Computed values

K3SbO3 [P213] by r²SCAN → magnetic moment per atom 0.0 μB per atom
SrBeAsH [P4/nmm] by r²SCAN → magnetic moment per atom 0.0 μB per atom
Tl2PdTe3 [P-3m1] by GGA-PBEsol → magnetic moment per atom 0.0 μB per atom
NbAlB2 [P-6m2] by r²SCAN → magnetic moment per atom 0.0 μB per atom
KHCl2 [Pnnm] by r²SCAN → magnetic moment per atom 0.0 μB per atom
KScPb [F-43m] by r²SCAN → magnetic moment per atom 0.0 μB per atom
CsCaICl2 [Cmcm] by r2SCAN+rVV10 → magnetic moment per atom 0.0 μB per atom
Cs2HgPdI6 [I4/mmm] by r2SCAN+rVV10 → magnetic moment per atom 0.0 μB per atom
D03 Fe3Ge by r²SCAN → magnetic moment per atom 1.8 μB per atom; vs experiment: saturation moment per atom = 1.323 μB (saturation magnetisation)
Li2Mg2HgCd5 [Amm2] by r²SCAN → magnetic moment per atom 0.0 μB per atom
NaAuO2 [Cmcm] by r²SCAN → magnetic moment per atom 0.0 μB per atom
SrTaN2 [P63/mmc] by r²SCAN (remark: the magnetic order is undecided) → magnetic moment per atom 0.1 μB per atom